{"compound": "SnSi3CGe3", "space_group": "Pmm2", "system": "neutral Si-on-Sn antisite, 32-atom cell, from the pure elements", "method": "DFT (r2SCAN)", "formation energy E_f [eV]": -0.58}
{"compound": "calcite CaCO3", "space_group": "R-3c, No. 167", "system": "neutral point defect v_C, relative to the pure elements, supercell of 40 atoms", "method": "DFT (PBEsol)", "formation energy E_f [eV]": 10.16}
{"compound": "W2Mo2Se7Te", "space_group": "P3m1, No. 156", "system": "point defect Bi_Mo (next to 6 Se), 1 in every 6 substituted", "method": "B3LYP", "remark": "doubtful", "total magnetization of the cell [Bohr magnetons]": 0.000, "largest local magnetic moment (spin contribution) [Bohr magnetons]": 0.000}
{"compound": "Ta2NbVO10", "space_group": "Pm", "method": "revPBE", "atomic volume [Å³/atom]": 12.8}
{"compound": "W3S4Se2", "space_group": "Cm", "system": "sheet, 2 layers", "method": "PBE+D3(BJ)", "remark": "doubtful", "ionization potential (IP) [eV]": 5.57}
{"compound": "Sr2GaTaO6", "space_group": "I4/m, No. 87", "system": "neutral point defect v_O (6-fold site), calculated in a cell of 30 atoms", "method": "DFT (PBEsol)", "mean radial shift ⟨Δr⟩ of the defect's first neighbours (negative if inward) [angstrom]": -0.230, "maximum host-atom displacement Δr_max [angstrom]": 0.489}
{"compound": "CaRh2O4", "space_group": "Fd-3m, No. 227", "method": "DFT (PBE)", "bulk modulus B [GPa]": 158}
{"compound": "TiSn2O6", "space_group": "C222, No. 21", "method": "DFT (PBE)", "formation energy from the elements [eV per atom]": -1.87}
{"compound": "B2AsSb (11-20) surface", "space_group": "R3m, No. 160", "system": "5.4 Å thick layer", "method": "DFT (PBE)", "average distance from each atom to its closest neighbor [angstrom]": 2.103, "film thickness (nucleus to nucleus) [angstrom]": 4.191, "minimum distance between any two atoms [angstrom]": 2.028}
{"compound": "Sn2SiGe3", "space_group": "Cm, No. 8", "method": "PET-MAD-S 1.6 (machine-learned potential)", "atomic volume [Å³/atom]": 26.3}
{"compound": "rock-salt SnSe (110) surface", "space_group": "Fm-3m, No. 225", "system": "14.7 Å thick layer", "method": "LAK", "calculated E_gap [eV]": 0.00, "experiment": "bulk SnSe (orthorhombic Pnma layered): band gap 0.94 eV (powder, 300 K, diffuse reflectance)"}
{"compound": "NiAs-type NiBi (11-20) surface", "space_group": "P63/mmc, No. 194", "system": "4.1 Å thick layer", "method": "DFT (PBE)", "work function [eV]": 3.75}
{"compound": "WN", "space_group": "P63mc, No. 186", "system": "point defect Ti_W, Ti doping level: 25%", "method": "DFT (PBEsol)", "length of lattice vector a [angstrom]": 2.969, "lattice constant c [angstrom]": 6.101, "average distance from the dopant site to its 4 nearest neighbors [angstrom]": 1.914, "volume change per atom [%]": 0.408}
{"compound": "Ti2N2ClBr", "space_group": "Pmm2, No. 25", "method": "RPBE", "remark": "doubtful", "electron effective mass m* [mₑ]": 0.33}
{"compound": "Y2ScInAl8N12", "space_group": "Cm, No. 8", "method": "DFT (PBEsol)", "atomic volume [Å³/atom]": 12.0}
{"compound": "ZrO2 (100) surface", "space_group": "Pca21, No. 29", "system": "8.0 Å thick layer", "method": "DFT-LDA", "remark": "doubtful", "ionization potential (IP) [eV]": 7.74}